DFT results

1. NaLiB₂O₄ [I-4, tetragonal]: GLLB-SC theoretical lowest direct bandgap 10.96 eV
2. scandium orthoniobate (ScNbO₄) [Cmmm, orthorhombic]: DFT-LDA theoretical lowest direct bandgap 2.181 eV; vs measured: ScNbO4 (monoclinic wolframite-type, P2/c): band gap = 4.8 eV (powder, UV-vis diffuse reflectance)
3. Sn2HfS6 [P-3m1], -2% biaxial strain in the (0001) plane: r2SCAN+D3(BJ) theoretical lowest direct bandgap 1.915 eV
4. cubic KSF [Fm-3m, cubic], ε_biax = +1% in the (001) plane: r2SCAN meta-GGA theoretical lowest direct bandgap 8.525 eV; vs measured: unstrained K2SiF6 (Fm-3m): optical gap = 9.6 eV (powder, 7.3 K, exciton peak in synchrotron VUV luminescence excitation spectrum)